Simulation summary

crystal & space group & experimental value & theory & remark & result \\
\hline
hexagonal NiS & - & ordered moment = 1.66 μB (for Ni, 4.2 K, neutron powder diffraction) & PBE+D3 & D3 may have made this false & spin contribution to the Ni magnetic moment 0.00 μ_B \\
D019 YAl3 & P63/mmc & a = 6.276, c = 4.582 Å & r2SCANh & - & a-axis lattice constant 6.263 Å; lattice constant c 4.620 Å \\